Calculated properties

With r2SCAN-L, we obtain for FePt4Pd3 intermetallic [I4/mmm, tetragonal] a formation energy from the elements of -0.1 eV atom⁻¹.

Calculations on AlAs2In3N2 [Pmm2, orthorhombic] (in the unit cell of In3AlN2P2) with DFT-HSE06 yield a density of states within about 0.2 eV of the Fermi energy of 0.085 states/eV per atom.

With HSEsol+SOC, we obtain for tantalum molybdenum nitride (TaMoN2) [Pmma, orthorhombic] a calculated energy gap of 0.0 eV.

Calculations on indium titanium telluride (InTiTe2) [P4/mmm, tetragonal] with SevenNet-0 (machine-learned potential) yield a formation energy from the elements of -0.3 eV atom⁻¹.

With DFT-PBEsol, we obtain for cesium palladium sulfide (Cs2PdS2) [Cmc2_1, orthorhombic] (under biaxial strain of -2.4% in the (100) plane) a strain energy E_s of 7.370 meV per atom and a half-trace of the in-plane stress tensor (compression negative) of -1.758 GPa.

Calculations on Pt2S3Se3Sn [P3m1, trigonal] (under biaxial strain of -1.6% in the (0001) plane) with rVV10 yield a volume per atom of 22 Å3/atom.

With AM05, we obtain for Ti2Ni3 intermetallic [Cmcm, orthorhombic] (remark: doubtful: it includes the strain energy of another functional's geometry) a formation energy from the elements of -0.4 eV atom⁻¹.

Calculations on C4H6N4O3Se2 [P-1] with HSE06+D3(BJ) yield a calculated E_g^dir of 4.304 eV.

With DFT-PBEsol, we obtain for GeLa2MgO6 [R-3, rhombohedral] a formation energy from the elements of -3.0 eV atom⁻¹.

Calculations on copper iron aluminum oxide (Cu2FeAlO4) [P312, trigonal] with GAM yield a magnetic moment of 0.6 μ_B/atom.

Calculations on MgPb3S2SeTe [I4mm, tetragonal] (under uniaxial strain of -0.8% in the [110] direction) with DFT-HSE06 yield a calculated energy gap of 1.2 eV.

Calculations on AsCZr6 [R-3, rhombohedral] with DFT-r2SCAN yield a compression modulus of 109 GPa.

Calculations on HgPbSTe [I-4m2, tetragonal] with optB86b-vdW yield a density of states within about 0.2 eV of the Fermi energy of 0.320 states/eV per atom.

With N12, we obtain for Mo3ReS6Te2 [Imm2, orthorhombic] (under biaxial strain of +1.5% in the (010) plane) a density of states within about 0.4 eV of the Fermi energy of 0.367 states/eV per atom.

Calculations on AgHgPS4 [I-4, tetragonal] (in the unit cell of NaHgPS4) with BEEF-vdW yield a calculated energy gap of 1.0 eV. Measurements on unstrained AgHgPS4 (Pc) find a band gap of 2.63 eV (optical band gap).

With DFT-r2SCAN, we obtain for Pb2Sn3O8 [C2/m] (on the lattice of Ca2Sn3O8) a Hill shear modulus of 27.27 GPa, a polycrystalline Young's modulus (Hill) of 77.54 GPa, a Poisson's ratio ν_H in the Hill approximation of 0.422, a speed of sound (longitudinal, polycrystalline) of 4.949 km/s and a v_t (polycrystal) of 1.821 km/s.

With PET-OMAD-S (machine-learned potential), we obtain for Hg2Se5Sn4Te [P3m1, trigonal] (remark: without LO-TO splitting) a top zone-centre optical mode of 138 cm⁻¹.

Calculations on Ru7Al intermetallic [Fm-3m, cubic] with DFT-r2SCAN yield a calculated density of 11.18 g/cm³, an avg. NN distance r_NN of 2.682 Å, a cell length a of 7.586 Å and an average of the 12 shortest interatomic distances from the Ru site of 2.682 Å.

Calculations on Co4P4Se3S [R3] with DFT-r2SCAN yield a calculated E_g^dir of 1.473 eV.

Calculations on Co2Ag3Ni3 intermetallic [Amm2, orthorhombic] with MACE-MPA-0 (machine-learned potential) yield a compression modulus of 134 GPa.

Calculations on CoCu2 intermetallic [P-3m1, trigonal] (under biaxial strain of +3% in the (0001) plane) with MEAM (force field) yield a strain energy E_s of 16.44 meV per atom and a half-trace of the in-plane stress tensor (compression negative) of 6.968 GPa.

Calculations on UFeGa intermetallic [P-62m, hexagonal] with AM05 yield a calculated energy gap of 0.0 eV.

Calculations on Ba2LaIrO6 [C2/m] (+1% biaxial strain in the (001) plane) with vdW-DF2 yield a calculated energy gap of 0.0 eV.

With DFT-PBEsol, we obtain for Sr2AgAuBi2 intermetallic [P-4m2, tetragonal] (under uniaxial strain of -2% in the [100] direction) a volume per atom of 29 Å3/atom.